C15H23NO5 (P1): calculated and measured properties

Volume
- lab: 8.69 Å³/atom (120 K, diffraction)
- calculated, r²SCAN+rVV10: 8.2 Å³/atom